Calculated properties

Compound, Symmetry, System, Method, Remark, Cell volume per atom [Å^3/atom], measured
orthorhombic CrZrSi2, Immm, -, DFT (PBE), -, 14.9, -
tetragonal Ag2KBN2, I4/mmm, -, PET-OMAD-S (machine-learned potential), -, 14.5, -
cubic tungstic oxide (WO3), Im-3, -, DFT (PBE), -, 14.1, WO3 (P21/c): volume = 13.22 Å³/atom (diffraction)
GaAlNP, R3m, -, DFT (PBE), -, 15.9, -
monoclinic PdNi3Ge4, Pm, -, PET-OMat-S (machine-learned potential), -, 14.4, -
hexagonal WSSe, P-6m2, (0001) plane strained biaxially by +2.4%, PBE+D3(BJ), -, 19.3, -
LaB6, Pm-3m, -, SevenNet-l3i5 (machine-learned potential), -, 10.3, volume = 10.26 Å³/atom (diffraction)
hexagonal InAuO2, P63/mmc, -, DFT (PBE), -, 15.6, -
rhombohedral ordered W0.5Mo0.5B2, R-3m, (10-10) plane strained biaxially by -0.75%, DFT (PBEsol), -, 8.9, -
tetragonal ZnNiLa2Sb4, P-4m2, under an applied pressure of 2 GPa, DFT (PBE), -, 24.7, -
wurtzite magnesium telluride, -, -, DFT (PBE), -, 34.5, volume = 33.00 Å³/atom (diffraction)
gray selenium (Se), -, -, r2SCAN+D4, doubtful: it relaxed to a cell whose proportions differ from the given one's by over 8%, 27.4, volume = 27.26 Å³/atom (diffraction)
orthorhombic calcium dichloride, Pnnm, (010) plane strained biaxially by +2.4%, DFT (PBE), -, 29.4, unstrained CaCl2 (Pnnm): volume = 28.09 Å³/atom (diffraction)
TiAl2, Fm-3m, -, DFT (PBEsol), -, 19.6, TiAl2 (Cmmm): volume = 16.09 Å³/atom (diffraction)
rock-salt indium(III) nitride, Fm-3m, -, r2SCAN meta-GGA, -, 12.6, InN (P63mc): volume = 15.39 Å³/atom (diffraction)
ZrSi5C2Ge4, Pm, -, optB88-vdW, -, 17.6, -
cotunnite-type CaH2, Pnma, -, vdW-DF-C09, -, 11.5, "volume = 12.25 Å³/atom (150 K, diffraction)"
rhombohedral GaInO3, R32, (10-10) plane strained biaxially by +3%, DFT (PBEsol), -, 11.6, unstrained GaInO3 (P63/mmc): volume = 11.42 Å³/atom (diffraction)
tetragonal potassium tetrafluoropalladate(II) (K2PdF4), I4/mmm, (001) plane strained biaxially by -3%, DFT (PBE), -, 17.3, -
GaAlAs2, R3m, -1.6% biaxial strain in the (0001) plane, DFT (PBEsol), -, 22.3, -
trigonal Fe2Mn, P-3m1, (0001) plane strained biaxially by -1%, MEAM (force field), -, 11.7, -
tetragonal hafnium germanate (HfGeO4), P-4m2, -, DFT (PBEsol), -, 10.4, HfGeO4 (I41/a): volume = 10.34 Å³/atom (diffraction)
trigonal RhLiRb2Cl6, P-3m1, -, PET-MAD-S 1.6 (machine-learned potential), -, 25.3, -
monoclinic AsSbSeTe2, Cm, -, DFT (PBEsol), -, 27.8, -
ZrAl2, Fddd, -, PET-OMAD-S (machine-learned potential), -, 18.4, -
orthorhombic ordered Hf0.25Ti0.75Si, Pmmm, -0.75% strain applied along the [001] axis, MACE-MPA-0 (machine-learned potential), -, 15.2, -
VMo4Si10, I4/mmm, at 2.5 GPa, PET-OMAD-S (machine-learned potential), -, 13.0, -
C15 Laves phase V2Ta, -, (001) plane strained biaxially by -3%, DFT (PBEsol), -, 14.2, unstrained V2Ta (Fd-3m): volume = 15.29 Å³/atom (diffraction)
cubic PdCo, Pm-3m, -, MACE-MPA-0 (machine-learned potential), -, 13.7, -
tetragonal potassium tetrabromoplatinate (K2PtBr4), P4/mmm, (001) plane strained biaxially by +2.4%, PET-OMat-S (machine-learned potential), -, 37.5, -
tetragonal PtLa2O4, I4/mmm, -, SCAN, -, 14.9, -
monoclinic SnInAu, Cm, -, MACE-MPA-0 (machine-learned potential), -, 25.5, -